Formula	Space group	Case	Functional	Remark	Result	expt.
AgCdF3	Pm-3m	-	LDA	-	second-order elastic constant C11 187.4 GPa; second-order elastic constant C12 56.97 GPa; second-order elastic constant C44 0.12 GPa	-
ZrRuCo4	F-43m	(001) plane strained biaxially by +2%	LDA	-	average DOS within approximately ±0.2 eV of the Fermi level 1.237 states/eV per atom; spin polarization around the Fermi energy -49.87 %; maximum site-projected spin moment 1.421 Bohr magnetons	-
PdNi5Te6Se2	R3m	(0001) plane strained biaxially by +1%	r2SCAN	-	cell volume per atom 21.4 Å3/atom	-
Cu3SbSe4	Amm2	-	HSE06	-	average DOS within approximately ±0.4 eV of the Fermi level 0.347 states/eV per atom	-
Nb3W3Ga2	R32	-	rSCAN	-	computed electronic band gap 0.00 eV	-
carbon	R-3m	+2.4% [1-100]/[11-20] shear strain	rVV10	doubtful: the cell may not be fully relaxed	strain energy per atom 6.955 meV per atom; τ_shear 10.21 GPa	-
InZnI3	C2/m	-	LDA	-	formation enthalpy -0.77 eV per atom	-
Al2S3	Pna21	-	PBEsol	-	cell volume per atom 18.0 Å3/atom	-
Hf5Zn4Al	P4/mmm	-	PBEsol+SOC	-	cell volume per atom 17.4 Å3/atom	-
Mg4Zn3Se5Te2	R3m	-	SevenNet-l3i5 (machine-learned potential)	without LO-TO splitting	highest optical phonon frequency at Γ 267 1/cm	-
Zr5AlC2	P-6m2	-	PET-OMat-S (machine-learned potential)	without LO-TO splitting	highest optical phonon frequency at Γ 544 1/cm	-
Cs2CuAuCl2Br4	I4/mmm	-	MACE-MPA-0 (machine-learned potential)	-	G_Hill 4.24 GPa; modulus of elasticity (Hill average) 11.40 GPa; second-order elastic constant C11 19.36 GPa; second-order elastic constant C12 13.87 GPa; second-order elastic constant C13 4.02 GPa; second-order elastic constant C33 27.35 GPa	-
SrCdGeSe4	Ama2	-	HSE06	-	computed minimum direct band gap 2.447 eV	band gap = 1.9 eV (orthorhombic)
FeAu2In	Pmmm	-	PBEsol	-	cell parameter a 3.992 angstrom; lattice parameter b 4.045 angstrom; lattice parameter c 4.103 angstrom; crystal density 14.15 g/cm^3; average nearest-neighbour interatomic distance 2.842 angstrom; min. Au–1NN distance 2.842 angstrom	-
Cu6GaSb	Pmm2	+4.5% [001]/[100] shear strain	r²SCAN+rVV10	-	average DOS within approximately ±0.2 eV of the Fermi level 0.259 states/eV per atom	-
Li2HfS2Se	C2/m	-	PET-OMAD-S (machine-learned potential)	-	cell volume per atom 20.2 Å3/atom	-
cubic barium titanate	-	-	r2SCAN	-	cell volume per atom 12.7 Å3/atom	volume = 13.14 Å³/atom (298 K, diffraction)
HfSn4Se10	P-3m1	-	SevenNet-0+D3(BJ) (machine-learned potential)	doubtful: it relaxed to a cell whose proportions differ from the given one's by over 8%	cell volume per atom 24.7 Å3/atom	-
Rh5Pt4	I4/mmm	-	PBEsol	-	average DOS within approximately ±0.2 eV of the Fermi level 1.705 states/eV per atom	-
pyrochlore yttrium ruthenate	-	(001) plane strained biaxially by -1%	r2SCAN	-	spin polarization around the Fermi energy -93.93 %; maximum site-projected spin moment 1.601 Bohr magnetons; strain energy per atom 2.913 meV per atom; avg. in-plane stress (+ = tension) -3.628 GPa	unstrained Y2Ru2O7 (cubic pyrochlore, Fd-3m): ordered moment = 1.36 μB (for Ru, neutron powder diffraction)
SrMnSb2	P4/nmm	(001) plane strained biaxially by +0.75%	r2SCAN	-	cell volume per atom 28.7 Å3/atom	-
La2Co2Ge	R-3m	-	OFR2	-	average DOS within approximately ±0.2 eV of the Fermi level 1.130 states/eV per atom	-
YbPt5	Cm	-	SevenNet-l3i5 (machine-learned potential)	-	cell volume per atom 17.6 Å3/atom	-
Ti2TaV3C4	P-3m1	-	PBEsol+DMFT	-	largest screened d-shell local moment in the paramagnetic phase 0.589 Bohr magnetons; maximum equal-time d-shell moment 1.866 Bohr magnetons; ratio of the quasiparticle effective mass to the band mass 1.536	-
Li2TaBiO6	R3	+3% [0001]/[11-20] shear strain	r2SCAN	-	average nearest-neighbour interatomic distance 1.970 angstrom; min. Ta–1NN distance 1.941 angstrom; first-shell Ta bond distance (max.) 2.054 angstrom	-
Cd3Hg2Se5	R3m	-	PBEsol	-	formation enthalpy -0.41 eV per atom	-
NbV2S2Se4	P3m1	alternating spin-up and spin-down (11-20) planes	rev-vdW-DF2	doubtful: the cells may differ in a second way, such as a distortion that only some of them made, so their differences needn't come from the stated change	crystal density 5.423 g/cm^3	-
Fe4Ga3Si	Im-3m	-	RPA@PBEsol	doubtful: it includes the strain energy of another functional's geometry	formation enthalpy -0.11 eV per atom	-
Mg2Mn2S3Te	R3m	-	MACE-MPA-0+D3(BJ) (machine-learned potential)	-	bulk modulus B 43 GPa	-
Cr7Si	Pm-3	-	LDA	-	Poisson's ratio (Voigt–Reuss–Hill average) 0.307; polycrystalline longitudinal sound velocity 7.816 km/s; isotropic aggregate V_S 4.127 km/s; Debye temperature from elastic constants 618.5 K	-
Zn3STe2	Imm2	-	LDA	-	conduction-band effective mass 0.10 m0	-
Nb3VO8	Pmmm	-1.6% axial strain in the [100] direction	r2SCAN	-	cell parameter a 2.964 angstrom; lattice parameter b 6.774 angstrom; lattice parameter c 6.846 angstrom; crystal density 5.529 g/cm^3; average nearest-neighbour interatomic distance 1.995 angstrom; min. Nb–1NN distance 1.985 angstrom	-